First-principles data

With MACE-MPA-0 (machine-learned potential), we obtain for Mg6NAsBi2 (Fm-3m) (remark: without LO-TO splitting) a highest optical phonon frequency at Γ of 335 cm-1. Calculations on Fe5Ga2Ge (I4/mmm) with r²SCAN (remark: doubtful: it includes the strain energy of another functional's geometry) yield a formation energy of 0.10 eV per atom. Experimentally, Cu2CdSnS4 (I-42m) has a band gap of 1.37 eV. Calculations on Cu2CdSnS4 (Ama2) with r²SCAN yield a computed E_gap of 0.00 eV. With r²SCAN, we obtain for Nb6V (R-3) (+0.75% biaxial strain in the (0001) plane) a DOS within ~0.2 eV of E_F of 1.458 states/eV per atom, an energy difference ΔE with respect to the unstrained lattice of 1.047 meV/atom and a mean in-plane normal stress in the tension-positive convention of 1.065 GPa. With r²SCAN, we obtain for RuRhAl4 (Cmmm) an a-axis lattice constant of 4.451 Å, a unit-cell edge length b of 8.384 Å, a c lattice constant of 4.448 Å, a density ρ of 6.240 g/cc and a mean NN distance of 2.595 Å. With HISS+SOC, we obtain for Pb3Cd2S5 (I4/mmm) (+1.5% biaxial (100) strain at constant perpendicular cell length) a computed lowest direct band-gap energy E_dir of 0.952 eV and a hole effective mass (harmonic mean over directions) of 0.231 m₀. When unstrained Li3PO4 (Pmn21) is measured, the highest zone-centre phonon is 1093 cm⁻¹ (powder, infrared absorption). Calculations on beta-Li3PO4 (-1% uniaxial strain parallel to [100]) with GGA-PBEsol (remark: without LO-TO splitting) yield a highest optical phonon frequency at Γ of 1024 cm-1. With LDA, we obtain for RuNi2Pt2Pd (P4/mmm) (+2% biaxial (001) strain at constant perpendicular cell length) a DOS within ~0.2 eV of E_F of 1.663 states/eV per atom, a spin polarisation near the Fermi level of -35.09 % and a largest local spin magnetic moment μ_spin of 0.500 Bohr magnetons.